At the r2SCAN+U level, tetragonal H1 O3 U1 in I4/m, No. 87 shows a magnetic moment per atom of 0.0 μB/atom.

According to HSE06 hybrid DFT, tetragonal Cl5 Cs1 Sn2 in I4/mcm, No. 140 has a theoretical smallest direct gap of 3.93 eV.

At the DFT (PBE) level, CaIBr in P21/m shows an E_f of -1.9 eV/atom.

At the r2SCAN meta-GGA level, tetragonal O2 Si1 in I4/m, No. 87 shows a magnetic moment per atom of 0.0 μB/atom.

At the r2SCAN meta-GGA level, MnWO4 in P2/c shows a V/N of 11 A^3/atom. Experimentally, it has a volume of 11.58 Å³/atom (diffraction).

According to DFT (PBE), orthorhombic K2 Pb1 Pt1 in Cmcm, No. 63 has an E_f of -0.1 eV/atom.

According to r2SCAN meta-GGA, Tl2MoO4 in C2 has an E_f of -1.7 eV/atom.

At the r2SCAN meta-GGA level, TaNiPt in Pbcm shows a magnetic moment per atom of 0.0 μB/atom.

At the r2SCAN meta-GGA level, rhombohedral O5 U2 in R3m, No. 160 shows a V/N of 12 A^3/atom. Measurements on O5 U2 (Pnma) find a volume of 16.04 Å³/atom (diffraction).

According to HSE06 hybrid DFT, cubic I6 Rb2 Th1 in Fm-3m, No. 225 has a theoretical smallest direct gap of 3.81 eV.

According to r2SCAN+D4, monoclinic As1 F10 N1 S2 in P21, No. 4 has an E_f of -1.7 eV/atom.

According to r2SCAN meta-GGA, MnNi2Pt in I4/mmm has a density ρ of 12.10 g/cm3, a cohesive energy Ec of 4.83 eV/atom and a Fermi-level density of states of 0.799 per eV per atom.